PET-OMat-S (machine-learned potential) predicts that disodium acetylide (Immm) has a mean atomic volume of 18 Å³ per atom. In experiments on NaC (Immm), the volume is 18.05 Å³/atom (diffraction).
PET-MAD-S 1.6 (machine-learned potential) gives Au2HgSiSSe3 (Cm) (on the lattice of Ag2HgSiSSe3) (remark: without LO-TO splitting) a highest optical phonon frequency at Γ of 471 1/cm.
DFT (r2SCAN) gives silver copper antimonide (AgCuSb) (F-43m) a lowest q = 0 optical phonon frequency ν_opt (minus sign if imaginary) of 108.3 1/cm.
DFT (r2SCAN) gives BiGaSSe3 (P1) (remark: without LO-TO splitting) a highest optical phonon frequency at Γ of 356 1/cm.
DFT (r2SCAN) gives W2MoC2Si (Amm2) a N(E) within ~0.2 eV of EF of 0.393 states/eV per atom, a ħω_p (directional average) of 3.516 eV and a (ρλ)_avg over directions of 16.97 10⁻¹⁶ Ω m².
mBEEF gives Ga2S4Sb (I4/m) ((001) in-plane biaxial strain of +0.8%) (remark: doubtful: a missing or small moment may come from starting with too little spin, or none) a N(E) within ~0.2 eV of EF of 0.720 states/eV per atom.
PET-MAD-S 1.6+D3(BJ) (machine-learned potential) predicts that cesium rubidium potassium phosphide (CsRbKP) (F-43m) has a vL (polycrystal) of 2.524 km/s, a polycrystalline transverse sound velocity of 0.827 km/s and a Debye temperature from elastic constants of 86.27 K.
DFT (r2SCAN) gives FeCo (Amm2) (remark: doubtful: it relaxed to a cell whose proportions differ from the given one's by over 8%) a N(E) within ~0.2 eV of EF of 0.770 states/eV per atom, a spin polarisation in the vicinity of the Fermi level of -66.33 % and a max. atomic spin moment ms of 2.925 Bohr magnetons. When Fe0.5Co0.5 (B2, Pm-3m) is measured, the ordered moment is 3 μB (for Fe, ordered alloy, approximate value, polarised neutron diffraction).
PET-OMAD-S (machine-learned potential) gives AlCuHg2SSe3 (Cm) a polycrystalline transverse sound velocity of 1.712 km/s and a Debye temperature from elastic constants of 199.2 K.
HSE06+D3(BJ) gives ReSSe3Ti (P3m1) a N(E) within ~0.2 eV of EF of 0.348 states/eV per atom, a spin polarisation in the vicinity of the Fermi level of 83.69 % and a max. atomic spin moment ms of 0.634 Bohr magnetons.
DFT (r2SCAN) gives As2GaIn4N3 (R3m) a formation energy of 0.1 eV/atom.
PET-OMat-S (machine-learned potential) predicts that Zr2WV3 intermetallic (R-3m) has a mean atomic volume of 17 Å³ per atom.
DFT (PBEsol) gives AgAl2BrO3 (Cm) a Voigt–Reuss–Hill shear modulus of 23.14 GPa, a Hill-averaged Young's modulus of 62.48 GPa, an isotropic Poisson ratio (VRH) of 0.350, a vL (polycrystal) of 4.659 km/s and a polycrystalline transverse sound velocity of 2.237 km/s.
MACE-MPA-0 (machine-learned potential) predicts that YPdZnGe2 (I-4m2) has a lowest q = 0 optical phonon frequency ν_opt (minus sign if imaginary) of 38.02 1/cm.
AM05 predicts that TiNb2Mn3 intermetallic (P4/mmm) (uniaxial [100] strain of +1%, laterally clamped) has a N(E) within ~0.2 eV of EF of 0.692 states/eV per atom, a spin polarisation in the vicinity of the Fermi level of -21.00 % and a max. atomic spin moment ms of 0.267 Bohr magnetons.
DFT (LDA) gives calcium tin telluride (CaSnTe2) (R-3m) an average electron effective mass of 0.19 m_0.
hybrid DFT (HSE06) gives Rb2BaPtO4 (I-4m2) (on the lattice of K2BaPtO4) (remark: doubtful) a calculated lowest direct bandgap of 0.663 eV.
rVV10 gives elemental iodine (P2/c) ((001) in-plane biaxial strain of +1%) a lowest q = 0 optical phonon frequency ν_opt (minus sign if imaginary) of 30.70 1/cm.
DFT (PBEsol) predicts that pyrite-type PtSb2 (Pa-3) (-2.25% biaxial strain in the (001) plane) has a N(E) within ~0.4 eV of EF of 0.166 states/eV per atom, a strain energy per atom of 19.99 meV atom⁻¹ and an average in-plane stress (tensile positive) of -6.612 GPa.
PBEsol+DMFT predicts that B2 CoAl (Pm-3m) has a max. long-lived d moment (PM state) of 0.142 Bohr magnetons, a maximum equal-time d-shell moment of 1.313 Bohr magnetons and a mass enhancement factor of 1.379.
DFT (LDA) predicts that LaCu2Al3 intermetallic (P6/mmm) has a formation energy of -0.5 eV/atom.
Stillinger-Weber (force field) gives cadmium mercury zinc selenide (CdHgZn2Se4) (I-4) a Voigt–Reuss–Hill shear modulus of 26.23 GPa, a Hill-averaged Young's modulus of 68.58 GPa, a highest phonon frequency at q = 0 for the cell used in the calculation of 315.6 1/cm, a mixing energy relative to CdZnSe2 and HgZnSe2 in the I-42d structure of 0.081 meV atom⁻¹, an isotropic Poisson ratio (VRH) of 0.307 and a vL (polycrystal) of 3.884 km/s.
rVV10 gives SSeSi (C2/m) ((001) in-plane biaxial strain of -1.5%) a mean atomic volume of 26 Å³ per atom.
hybrid DFT (HSE06) gives AgCuGeHgSe4 (I-4) ((100) in-plane biaxial strain of -0.5%) a calculated lowest direct bandgap of 0.411 eV.
PET-MAD-S 1.6 (machine-learned potential) gives cesium calcium lanthanum chloride (CsCaLaCl6) (P312) (remark: without LO-TO splitting) a highest optical phonon frequency at Γ of 251 1/cm.
DFT (PBEsol) predicts that Ba4BrCl3Se2 (Cm) (in the unit cell of Sr4Se2BrCl3) has a static k value of 8.
BEEF-vdW gives RhPdZnAl intermetallic (P4mm) a ρλ figure of merit for c-axis transport of 15.82 10⁻¹⁶ Ω m².
DFT (r2SCAN) gives VNb5 (Cmmm) (at 7.5 GPa) (remark: without LO-TO splitting) a highest optical phonon frequency at Γ of 243 1/cm.
DFT (PBEsol) gives ScGa3Al2 intermetallic (P-3m1) a polycrystalline transverse sound velocity of 2.997 km/s and a Debye temperature from elastic constants of 386.0 K.
PET-OMat-S (machine-learned potential) predicts that Co2GeS4 (I-42m) (remark: doubtful: it relaxed to a cell whose proportions differ from the given one's by over 8%) has a compression modulus of 41 GPa.
DFT (PBEsol) predicts that rubidium niobium selenide (RbNbSe3) (Cmc21) (in the unit cell of RbNbS3) has an average nearest-neighbor distance of 2.640 angstrom and an average first-shell bond length around the Se site of 2.545 angstrom.
OFR2 gives indium vanadium selenide (InVSe2) (P-6m2) a formation energy of -0.6 eV/atom.